DFT results

| Crystal | Space group | System | experimental value | Method | Theoretical band gap [eV] |
|---|---|---|---|---|---|
| ZrHfCN | Cm, no. 8 | - | - | r2SCAN | 0.00 |
| SD-Li2PNO2 | - | +3% biaxial strain in the (010) plane, other dimensions held | - | HSE06@PBE | 6.97 |
| AuPd | Imma, no. 74 | - | - | LAK | 0.00 |
| In6LaLi | P4/mmm, no. 123 | +3% uniaxial strain along [110] | - | LDA | 0.00 |
| rutile TiO2 | - | - | band gap 3.0 eV (rutile, bulk) | PBEsol0 | 3.97 |
| ordered Mg0.875Zn0.125O | Cmmm, no. 65 | - | - | HSE06@PBE | 5.74 |
| Janus SnSSe | P3m1, no. 156 | - | SnSSe (alloy, P-3m1): band gap 1.59 eV (nanostructure, diffuse reflectance) | r2SCAN | 1.04 |
| ordered Hf0.5Zr0.5SSe | - | nanosheet, +3% biaxial strain in its plane | - | HSE06@PBE | 1.96 |